1. MgTeO4 in Pnc2, (010) surface: band alignment in G0W0 (on r²SCAN's bands) E_vac − E_VBM (G0W0, lowest-energy surface) 10.15 eV, electron affinity χ at the G_0W_0 level 5.99 eV
2. GeO₂–SnO₂ alloy (40% SnO₂) doped with Al to 10^18.3 cm⁻³ and grown at 700 °C, anion share 0.9 and a hydrogen partial pressure of 10^−0.5 bar: VASP (PBEsol with hybrid band edges) (remark: hydrogen from H2 or its compound with the anion, whichever gives it the lower chemical potential) acceptor depth 0.597 eV
3. Na2Hg3S4 in Pbca: DFT-r2SCAN net spin moment 0.0 Bohr magnetons per atom
4. PaCu4Al8 in I4/mmm: DFT-r2SCAN largest local moment 0.84 Bohr magnetons, saturation magnetization 0.00 T, modulus of the electron spin polarization P(E_F) 0.0 %, energy by which FM order is favored over the best competing order -21 meV per magnetic atom
5. Pt₃Au on Ru(0001) at 200 °C and −1% strain: VASP (RPBE) minimum site-exchange energy with the second layer 0.90 eV, stretching frequency ν(M–CO) at the on-top site 460 cm-1, wavenumber of the C–O stretching vibration of CO adsorbed atop 2075 cm-1, desorption temperature (T_d) 255 K, coverage of CO 0.002 ML
6. hafnium germanate in I4₁/a: DFT-r2SCAN calculated bandgap 5.0 eV
7. AsNaSr in P-62m: r²SCAN+rVV10 ρ 3.85 g/cm³, decomposition energy (negative if stable) -78 meV/atom, E_coh 3.12 eV atom⁻¹
8. monoclinic ErLiO₂: DFT-r2SCAN cell volume per atom 12 Å³/atom; vs experiment: volume 12.66 Å³/atom (diffraction)
9. TiN/1.8 nm HfO₂/0.7 nm SiO₂ gate stack (cap plane: 3 Zr, O-plane vacancies: 3, contact-plane vacancies: 4): VASP (PBE) gate voltage at threshold 0.259 V, channel charge density 6.70 10¹²/cm², WF_eff 4.46 eV
10. GaAs grown at 875 °C with anion share 1, incorporating 50% InAs and 10^20.7 beryllium atoms per cm³: VASP (PBEsol with hybrid band edges) common logarithm of the number of holes per cubic centimeter 20.11, log₁₀(solubility/cm⁻³) 19.55, solute supersaturation Δμ 0.391 eV
11. Ca₃In₂O₆ in C2/m: DFT-r2SCAN calculated smallest direct band-gap energy E_g,dir 3.44 eV
12. SrSF in I4/mmm, (001) surface: DFT-r2SCAN valence band maximum below the vacuum level 5.6 eV
13. CAN-type AlPO4 at 480 K and 6 bar, SF6 alone: our DFT code (rVV10) heat of adsorption 60.4 kJ mol⁻¹, barrier to diffusion through the crystal 0.620 RT
14. AlCaPt in Pnma: DFT-r2SCAN ρ 7.29 g/cm³, E_coh 4.82 eV atom⁻¹, density of states at the Fermi energy 0.42 per eV per atom
15. HfNI in Pmmn: rev-vdW-DF2 net spin moment 0.0 Bohr magnetons per atom
16. CsGe₂Ir₂ in I4/mmm: DFT-r2SCAN cell volume per atom 25 Å³/atom